BK2NaP2 [C2/m, #12], start: r²SCAN / GW (G₀W₀@r2SCAN) / computed E_g: 3.2 eV
GaSiTe [R-3m, #166] / G0W0 with spin-orbit coupling / computed E_g: 1.4 eV
Bi3InSe6 [Pm] / HSE06 / computed E_g: 1.1 eV [experiment: Bi1.5In0.5Se3 (alloy, R-3m): band gap = 0.6 eV (film, optical)]
MgO5Te2 [Pbcn, #60] / G0W0 with spin-orbit coupling / computed E_g: 4.0 eV
Ca2HfO4 [Pbam, #55] / r2SCAN+rVV10 / computed E_g: 4.3 eV
LiSrP [P63/mmc] / HSE06 / computed E_g: 2.1 eV
Ir2NiSi [I4/mcm] / r²SCAN / computed E_g: 0.0 eV
Ga2GeTe [I-42d, #122] / DD-RSH-CAM with spin-orbit coupling / computed E_g: 0.9 eV